Within r²SCAN, Cu3Au-type HfRh$_3$ ((001)-plane biaxial strain: -2.4%) (remark: without LO-TO splitting) is found to have a top optical phonon of 224 cm⁻¹. Within HSE06@PBE, beta-quartz germanium(IV) oxide is found to have a calculated smallest direct gap of 4.927 eV. When GeO2 (rutile, P42/mnm) is measured, the band gap is 4.68 eV (10 K, optical absorption).